First-principles data

1. TaNbN2 (Pmc21), Ti substituting for Ta, 25% Ti: GGA-PBE cell length a 3.218 Å, lattice constant b 5.666 Å, unit-cell parameter c 5.688 Å, average bond length at the dopant site (4 nearest neighbors) 2.066 Å, relative change in mean atomic volume -0.444 %
2. Cl1 I1 Rb2 (No. 123): r²SCAN cell length a 4.191 Å, unit-cell parameter c 8.394 Å, volumetric mass density 3.754 g/cm^3, average nearest-neighbor distance ⟨d_NN⟩ 3.580 Å, minimum nearest-neighbour distance 3.526 Å
3. Ca1 Ga1 N1 (No. 129), O incorporated on the N sublattice (O_N), 1 in 8: GGA-PBEsol cell length a 3.531 Å, unit-cell parameter c 7.421 Å, average distance from the dopant site to its nearest neighbor 1.915 Å, relative change in mean atomic volume -0.660 %
4. Al3 As2 B1 Sb2 (No. 25), Si incorporated on the B sublattice (Si_B), 1 in 4: GGA-PBE cell length a 4.072 Å, lattice constant b 4.139 Å, unit-cell parameter c 11.67 Å, average bond length at the dopant site (4 nearest neighbors) 2.605 Å, relative change in mean atomic volume 2.422 %
5. WMoSeTe3 (P3m1), Nb substituting for W, 1 in 4: rev-vdW-DF2 cell length a 3.491 Å, unit-cell parameter c 13.81 Å, average bond length at the dopant site (6 nearest neighbors) 2.782 Å, relative change in mean atomic volume 0.713 %
6. Ni1 W4 (No. 69): GGA-PBEsol cell length a 3.201 Å, lattice constant b 4.324 Å, unit-cell parameter c 21.24 Å, volumetric mass density 17.94 g/cm^3, average nearest-neighbor distance ⟨d_NN⟩ 2.590 Å, average nearest-neighbor distance around W (CN = 8) 2.692 Å
7. nitratine (NaNO3) (R-3c), Ge substituting for N, 12.5% Ge: GGA-PBEsol cell length a 5.179 Å, unit-cell parameter c 16.76 Å, average bond length at the dopant site (3 nearest neighbors) 1.695 Å, relative change in mean atomic volume 3.702 %
8. Mo3 Se3 Tl1 (No. 176): GGA-PBEsol cell length a 8.895 Å, unit-cell parameter c 4.473 Å, volumetric mass density 7.900 g/cm^3, average nearest-neighbor distance ⟨d_NN⟩ 2.709 Å, minimum nearest-neighbour distance 2.597 Å [experimental value: a = 8.933 Å]
9. MgCdTe2 (P-4m2), In substituting for Cd, 25% In: GGA-PBEsol cell length a 4.620 Å, unit-cell parameter c 6.479 Å, average bond length at the dopant site (4 nearest neighbors) 2.930 Å, relative change in mean atomic volume 2.331 %
10. β-Nb₃Br₈: PBE+D3(BJ) cell length a 7.054 Å, unit-cell parameter c 38.51 Å, volumetric mass density 5.511 g/cm^3, average nearest-neighbor distance ⟨d_NN⟩ 2.619 Å, average interlayer spacing 6.418 Å [experimental value: a = 7.08, c = 38.975 Å (β), density 5.404 g/cm³ (β, X-ray density)]
11. As1 H1 Sr2 (No. 123), Si incorporated on the As sublattice (Si_As), under -1% of biaxial strain in the (001) plane (on the ordered crystal's own axes), 1 in 8: GGA-PBE cell length a 5.045 Å, unit-cell parameter c 4.089 Å, average bond length at the dopant site (8 nearest neighbors) 3.239 Å, relative change in mean atomic volume -0.908 %
12. BN (P-6m2): rev-vdW-DF2 cell length a 2.512 Å, unit-cell parameter c 6.521 Å, volumetric mass density 2.312 g/cm^3, average nearest-neighbor distance ⟨d_NN⟩ 1.450 Å, average interlayer spacing 3.261 Å [experimental value: a = 2.504, c = 6.661 Å (α, hexagonal); BN (cubic, F-43m): density 3.48 g/cm³ (theoretical full density)]
13. Br3 Ga1 In3 (No. 221), Al incorporated on the Ga sublattice (Al_Ga), 1 in 4: r²SCAN cell length a 5.926 Å, average bond length at the dopant site (6 nearest neighbors) 2.974 Å, relative change in mean atomic volume 0.161 %
14. Mg4SnSiO8 (F-43m): r²SCAN cell length a 8.345 Å, volumetric mass density 4.252 g/cm^3, average nearest-neighbor distance ⟨d_NN⟩ 1.867 Å, average nearest-neighbor distance around Mg (CN = 6) 2.085 Å
15. Br2 Mo2 S1 (No. 63), Te incorporated on the Br sublattice (Te_Br) (2-fold site), 1 in 12: r2SCAN+D3(BJ) cell length a 17.50 Å, lattice constant b 6.620 Å, unit-cell parameter c 12.00 Å, average bond length at the dopant site (2 nearest neighbors) 2.772 Å, relative change in mean atomic volume 0.719 %
16. Mg1 O2 Zn1 (No. 6): GGA-PBE cell length a 5.693 Å, lattice constant b 3.301 Å, unit-cell parameter c 10.46 Å, ∠(a, c) of the conventional cell 90.00 degrees
17. 312 MAX phase Ti₃C₂Ge, B incorporated on the C sublattice (B_C), 25% B: r²SCAN cell length a 3.119 Å, unit-cell parameter c 17.92 Å, average bond length at the dopant site (6 nearest neighbors) 2.199 Å, relative change in mean atomic volume 2.249 %
18. huntite-type YFe₃B₄O₁₂ (No. 155), Co incorporated on the Fe sublattice (Co_Fe), 1 in 6: GGA-PBE (remark: not the ground state) cell length a 9.600 Å, unit-cell parameter c 7.601 Å, average bond length at the dopant site (6 nearest neighbors) 1.943 Å, relative change in mean atomic volume -1.742 %
19. C3 Ge1 Si4 (No. 35), under -3% of biaxial strain in the (110) plane (on the ordered crystal's own axes): GGA-PBE cell length a 6.442 Å, lattice constant b 6.752 Å, unit-cell parameter c 4.555 Å
20. Ga2 In1 P3 (No. 44): GGA-PBEsol cell length a 3.937 Å, lattice constant b 11.83 Å, unit-cell parameter c 5.595 Å, volumetric mass density 4.425 g/cm^3, average nearest-neighbor distance ⟨d_NN⟩ 2.381 Å, minimum nearest-neighbour distance 2.353 Å
21. HfTa2C3 (P-3m1): GGA-PBEsol cell length a 3.177 Å, unit-cell parameter c 7.779 Å, volumetric mass density 14.08 g/cm^3, average nearest-neighbor distance ⟨d_NN⟩ 2.238 Å, minimum nearest-neighbour distance 2.228 Å
22. Pd3 Rb2 Se4 (No. 70): r²SCAN cell length a 6.402 Å, lattice constant b 11.17 Å, unit-cell parameter c 27.60 Å, volumetric mass density 5.424 g/cm^3, average nearest-neighbor distance ⟨d_NN⟩ 2.737 Å, minimum nearest-neighbour distance 2.467 Å [experimental value: a = 6.353, b = 11.076, c = 27.092 Å (powder X-ray diffraction, on the paper's own axes)]
23. C2 Si1 W1 (No. 160), P incorporated on the C sublattice (P_C) (3-fold site), 12.5% P: GGA-PBE cell length a 3.162 Å, unit-cell parameter c 17.26 Å, average bond length at the dopant site (3 nearest neighbors) 2.185 Å, relative change in mean atomic volume 5.787 %
24. Zr5Al2C3 (C2/m): GGA-PBEsol cell length a 5.717 Å, lattice constant b 3.300 Å, unit-cell parameter c 17.27 Å
25. TaInSe2 (P-6m2), Ga substituting for In, 25% Ga: r²SCAN cell length a 3.432 Å, unit-cell parameter c 9.307 Å, average bond length at the dopant site (8 nearest neighbors) 3.306 Å, relative change in mean atomic volume -0.763 %
26. Ge4 Nb1 Ti1 (No. 22): r²SCAN cell length a 5.015 Å, lattice constant b 8.674 Å, unit-cell parameter c 8.821 Å
27. Ag6InSn (Pmm2), Mg substituting for In, 1 in 4: GGA-PBE cell length a 3.053 Å, lattice constant b 9.563 Å, unit-cell parameter c 5.365 Å, average bond length at the dopant site (12 nearest neighbors) 3.027 Å, relative change in mean atomic volume -1.228 %
28. Ge5 Sn1 (No. 44), under +1.6% of biaxial strain in the (100) plane ({110} on the underlying cubic axes): GGA-PBEsol cell length a 4.083 Å, lattice constant b 12.55 Å, unit-cell parameter c 5.927 Å
29. Cd1 O3 Zn2 (No. 156): GGA-PBE cell length a 3.383 Å, unit-cell parameter c 16.76 Å
30. InGaTe2 (R-3m): r²SCAN cell length a 4.315 Å, unit-cell parameter c 20.72 Å
31. body-centered tetragonal Sn (No. 139): GGA-PBE cell length a 3.555 Å, unit-cell parameter c 4.389 Å, volumetric mass density 7.107 g/cm^3, average nearest-neighbor distance ⟨d_NN⟩ 3.337 Å, average nearest-neighbor distance around Sn (CN = 12) 3.410 Å [experimental value: a = 3.182, c = 5.831 Å (diffraction); Sn (white tin (tetragonal), I41/amd): density 7.31 g/cm³]
32. GdPd2P2 (I4/mmm): GGA-PBE cell length a 4.121 Å, unit-cell parameter c 9.941 Å [experimental value: a = 4.08, c = 9.86 Å (ThCr2Si2-type tetragonal, 300 K, powder XRD)]